DFT results

r2SCAN0 gives SnGeBi2Te5 [R3m] (ε_[1-100] = +1.6%, uniaxial) a calculated band gap of 0.8 eV. GGA-PBEsol predicts that AuSnAs [R3m] has an incompressibility of 49 GPa. GGA-PBEsol gives Z phase (NbCrN) (ε_[001] = +2%, uniaxial) a mean atomic volume of 11 Å^3/atom. In experiments on unstrained NbCrN (P4/nmm), the volume is 11.36 Å³/atom (diffraction). r2SCAN+SOC gives CaLaRu2Sn2 [P4mm] a D(E) averaged from about 0.2 eV below to about 0.2 eV above E_F of 0.574 states/eV per atom. rVV10 predicts that Hf2InN2 [P2/m] has a calculated band gap of 0.0 eV. GGA-PBEsol predicts that LuMn2Si2 [I4/mmm] has a mean atomic volume of 15 Å^3/atom. HSE gives K2ThPbSeS3 [Pm] a mean atomic volume of 30 Å^3/atom. r²SCAN predicts that AgZn2AlS4 [I-42m] has a static dielectric constant ε_0 of 8. HSE gives TaVSn2 [I4mm] a D(E) averaged from about 0.2 eV below to about 0.2 eV above E_F of 0.630 states/eV per atom and an average v_F of 3.199 10⁵ m/s. GGA-PBEsol gives Au3NbTe4 [P-43m] (remark: doubtful) an effective mass of electrons of 1.00 m_e. r²SCAN predicts that K4H4TeSSe2 [Cm] (remark: without LO-TO splitting) has an ω_max(Γ) of 2631 cm^-1. r2SCAN+D3(BJ) predicts that cadmium telluride (CdTe) [Pmmn] has a calculated band gap of 1.4 eV. As measured, CdTe (phase not stated) has a band gap of 1.44 eV (298 K, one of two phases listed, phase not identified). PET-OMat-S (machine-learned potential) gives LaRhSi [P4/nmm] an E_form of -0.9 eV/atom. vdW-DF-C09 gives TaPtGa [F-43m] a mean atomic volume of 18 Å^3/atom. TM gives 2H-TaSe2 [P63/mmc] (-1.6% uniaxial strain along [1-100]) a calculated band gap of 0.0 eV. When unstrained TaSe2 (2H, P63/mmc) is measured, the band gap is 0 eV (a metal, no gap). MACE-MPA-0 (machine-learned potential) gives Ta2P3 [P-6m2] (remark: without LO-TO splitting) an ω_max(Γ) of 396 cm^-1. TM predicts that Li2HfBr2I4 [C2/m] has a mean atomic volume of 35 Å^3/atom. HISS predicts that PbSi3CGe3 [Amm2] has a calculated band gap of 0.0 eV. GGA-PBEsol gives AgCu3Al2 [P3m1] a (ρλ)_c of 9.652 10⁻¹⁶ Ω m². PET-OMat-S (machine-learned potential) predicts that Ba2SeS2 [C2/m] has an E_form of -1.6 eV/atom. vdW-DF-cx gives Zr3Se5Te [P3m1] (remark: doubtful: it includes the strain energy of another functional's geometry) an E_form of -1.3 eV/atom. MACE-MPA-0 (machine-learned potential) predicts that SrSnP2O8 [C2/m] (remark: without LO-TO splitting) has an ω_max(Γ) of 1140 cm^-1. r²SCAN gives HfNbF6 [Fm-3m] (remark: doubtful: a missing or small moment may come from starting with too little spin, or none) a mean atomic volume of 18 Å^3/atom. HSEsol predicts that KRhSe2 [P-3m1] has a calculated band gap of 1.8 eV. rev-vdW-DF2 gives CdPt2Si2 [C2/m] (remark: without LO-TO splitting) an ω_max(Γ) of 402 cm^-1. r²SCAN gives BaTlS6I [P-6m2] a mean atomic volume of 33 Å^3/atom. r2SCAN+rVV10 gives AuSbO4 [C2/c] (remark: doubtful) a hole eff. mass (directional harmonic avg.) of 4.038 m_e. HSE predicts that Cs3SbTe3 [R3m] has a mean atomic volume of 49 Å^3/atom. SevenNet-l3i5 (machine-learned potential) gives SrCaRhGa [R3m] a C44 of 5.78 GPa, a Poisson's ratio ν_H in the Hill approximation of 0.361, a polycrystalline P-wave velocity of 3.122 km/s, a shear sound speed (polycrystalline) of 1.454 km/s and a Θ_D (elastic) of 153.0 K. PET-OMat-S (machine-learned potential) predicts that Ti3Cu2Zn [P4/mmm] has a mean atomic volume of 15 Å^3/atom. GGA-PBEsol gives AgCu8 [I4/mmm] a D(E) averaged from about 0.2 eV below to about 0.2 eV above E_F of 0.304 states/eV per atom, a G_VRH of 53.98 GPa, an aggregate Young's modulus Y (VRH) of 145.7 GPa, a C11 of 252.1 GPa, a C12 of 91.31 GPa and a C13 of 141.0 GPa. MACE-MPA-0 (machine-learned potential) predicts that FePt2Ni [P4/mmm] (-0.75% uniaxial strain along [001]) has a mean atomic volume of 14 Å^3/atom.